We ran MACE-MPA-0 (machine-learned potential) on ScRbS₂ (R-3m, #166) and found that its average volume per atom is 25 Å³/atom. When it is measured, the volume is 23.98 Å³/atom (293 K, diffraction).
We ran DFT (PBEsol) on SiGeO₄ (I4₁md, #109) and found that its G_Hill is 163.0 GPa, its Young's modulus (Voigt–Reuss–Hill average) is 404.2 GPa, its maximum phonon frequency at Γ (simulation cell) is 878.6 1/cm, its ΔH_mix relative to GeO₂ (P42/mnm) and SiO₂ (P42/mnm) is 23.93 meV/atom, its Poisson's ratio (Voigt–Reuss–Hill average) is 0.240 and its polycrystalline longitudinal sound velocity is 9.498 km/s.
We ran DFT (PBEsol) on KRb₃F₄ (Pm-3m, #221) and found that its formation enthalpy is -2.7 eV atom⁻¹.
We ran WC on AlCu (Pmmn, #59) (on the lattice of AgAl) and found that its average DOS within approximately ±0.2 eV of the Fermi level is 0.341 states/eV per atom and its average Fermi velocity is 7.748 10⁵ m/s.
When cobalt aluminide (CoAl) (P2₁3, #198) (on the lattice of PtAl) is calculated with DFT (PBE), the net magnetic moment μ is 0.4 Bohr magnetons per atom.
When Heusler TiRu2Al (Fm-3m) is calculated with DFT (PBEsol), the bulk elastic modulus is 229 GPa.
We ran DFT-LDA on Al₂RhLi (Fm-3m, #225) and found that its calculated bandgap energy is 0.0 eV.
When hexagonal magnesium diboride (+1.6% uniaxial strain along [0001]) is calculated with DFT (PBE), the calculated bandgap energy is 0.0 eV. As measured, unstrained MgB2 (P6/mmm) has a band gap of 0 eV (a metal, no gap).
When TaW₂ (I4/mmm, #139) is calculated with DFT (PBEsol), the lowest Γ-point phonon frequency excluding acoustic modes (imaginary reported as negative) is 162.4 1/cm, the ρab (phonon-limited, 300 K) is 3.361 uOhm cm, the c-axis ρe-ph at room temperature is 4.033 uOhm cm, the dimensionless electron–phonon coupling λel-ph is 0.154 and the mean free path of electrons at room temperature is 29.00 nm.
When Al₂InSb₂As (I-4m2, #119) is calculated with PBE+D3(BJ), the calculated minimum vertical band gap is 0.411 eV.
When fluorite-type In₂Au (-0.8% biaxial strain in the (001) plane) is calculated with DFT (PBEsol), the average DOS within approximately ±0.2 eV of the Fermi level is 0.342 states/eV per atom, the average Fermi velocity is 11.54 10⁵ m/s, the unscreened plasma energy averaged over polarisation directions is 7.358 eV, the ωp (basal plane) is 7.272 eV, the bare c-axis plasma frequency ωp,c is 7.526 eV and the directionally averaged resistivity–mean free path product is 11.15 10⁻¹⁶ Ω m².
When rock salt scandium nitride is calculated with SevenNet-0 (machine-learned potential), the average volume per atom is 11 Å³/atom. In experiments on it, the volume is 11.46 Å³/atom (diffraction).
We ran MACE-MPA-0+D3(BJ) (machine-learned potential) on rock salt calcium selenide (+1% uniaxial strain along [001]) and found that its strain energy is 0.896 meV/atom and its uniaxial stress (tension positive) is 1.096 GPa.
We ran HSE06@PBE on GaBP₂ (P-4m2, #115) (+3% biaxial strain in the (001) plane, other dimensions held) and found that its calculated bandgap energy is 1.4 eV.
We ran r2SCAN meta-GGA on half-Heusler TiCoAs (F-43m) and found that its electron effective mass m* is 2.61 m₀.
We ran r2SCAN meta-GGA on SnAgPdSb (P3m1, #156) and found that its directionally averaged resistivity–mean free path product is 12.05 10⁻¹⁶ Ω m², its (ρλ)_ab is 10.56 10⁻¹⁶ Ω m², its out-of-plane (c-axis) ρλ product is 16.80 10⁻¹⁶ Ω m², its Poisson's ratio (Voigt–Reuss–Hill average) is 0.366, its polycrystalline longitudinal sound velocity is 3.572 km/s and its transverse acoustic velocity vT in polycrystalline form is 1.642 km/s.
We ran revTPSS on wurtzite ZnO (P63mc) and found that its average volume per atom is 12 Å³/atom. In experiments on it, the volume is 11.90 Å³/atom (293 K, diffraction).
We ran DFT (PBEsol) on defect chalcopyrite mercury gallium telluride and found that its harmonic mean of the directional hole effective masses is 0.145 m₀, its G_Hill is 17.69 GPa, its Young's modulus (Voigt–Reuss–Hill average) is 44.57 GPa, its C11 is 45.26 GPa and its C12 is 19.51 GPa.
When hexagonal tungsten carbide (at 5 GPa) is calculated with r2SCAN meta-GGA, the average DOS within approximately ±0.2 eV of the Fermi level is 0.130 states/eV per atom, the unscreened plasma energy averaged over polarisation directions is 3.174 eV, the ωp (basal plane) is 3.200 eV, the bare c-axis plasma frequency ωp,c is 3.120 eV, the directionally averaged resistivity–mean free path product is 27.67 10⁻¹⁶ Ω m² and the (ρλ)_ab is 26.20 10⁻¹⁶ Ω m².
When BaSi (Cmcm) is calculated with r2SCAN meta-GGA, the average volume per atom is 32 Å³/atom. When it is measured, the volume is 30.97 Å³/atom (diffraction).
We ran PBE+SOC on ZnBa₂N₂ (I4/mmm, #139) and found that its harmonic mean of the directional hole effective masses is 0.646 m₀.
We ran PET-OMAD-S (machine-learned potential) on HgCd₃S₄ (P-4m2, #115) (remark: without LO-TO splitting) and found that its ω_max(Γ) is 282 1/cm.
We ran GW (G₀W₀@PBE) on c-boron phosphide (at 2 GPa) and found that its calculated minimum vertical band gap is 4.298 eV. Measurements on BP (F-43m) find a smallest direct gap of 4.25 eV (film, photo- and electroreflectance).
We ran DFT-LDA on β-Sn (I41/amd) and found that its average DOS within approximately ±0.2 eV of the Fermi level is 0.476 states/eV per atom and its average Fermi velocity is 12.73 10⁵ m/s.
When SnGe (P-3m1, #164) is calculated with DFT (PBEsol), the average volume per atom is 29 Å³/atom.
When CsO (P63/mmc) is calculated with DFT (PBEsol), the average volume per atom is 24 Å³/atom. In the lab, CsO (Immm) shows a volume of 26.11 Å³/atom (diffraction).
We ran DFT (PBE) on potassium chloride (KCl) and found that its polycrystalline longitudinal sound velocity is 3.877 km/s, its transverse acoustic velocity vT in polycrystalline form is 2.200 km/s and its Debye temperature from elastic constants is 228.1 K. When it is measured, the longitudinal speed of sound is 3.88 km/s (298 K), the transverse speed of sound is 2.19 km/s (isotropic average) and the Debye temperature is 230 K (sylvite).
When δ-SnAu (P6₃/mmc, #194) (+3% biaxial strain in the (11-20) plane, other dimensions held) is calculated with DFT (PBE), the average DOS within approximately ±0.2 eV of the Fermi level is 0.357 states/eV per atom, the average Fermi velocity is 10.90 10⁵ m/s, the strain energy is 18.93 meV/atom and the average in-plane normal stress (+ tensile, − compressive) is 4.019 GPa.
When lithium fluoride (LiF) (+1% biaxial strain in the (111) plane) is calculated with WC, the strain energy is 0.518 meV/atom and the average in-plane normal stress (+ tensile, − compressive) is 1.618 GPa.
We ran PET-OMAD-S (machine-learned potential) on Al₂ScN₃ (I-4m2, #119) and found that its average volume per atom is 12 Å³/atom.
We ran DFT (PBEsol) on HfNbN2 (P-6m2) (on the lattice of HfWN2) (remark: doubtful) and found that its ρab (phonon-limited, 300 K) is 20.55 uOhm cm and its mean free path of electrons at room temperature is 5.655 nm.
We ran DFT (PBEsol) on TaW2CN2 (P-6m2) and found that its (ρλ)_ab is 12.01 10⁻¹⁶ Ω m², its out-of-plane (c-axis) ρλ product is 12.79 10⁻¹⁶ Ω m², its Poisson's ratio (Voigt–Reuss–Hill average) is 0.236, its polycrystalline longitudinal sound velocity is 6.793 km/s, its transverse acoustic velocity vT in polycrystalline form is 3.992 km/s and its Debye temperature from elastic constants is 605.4 K.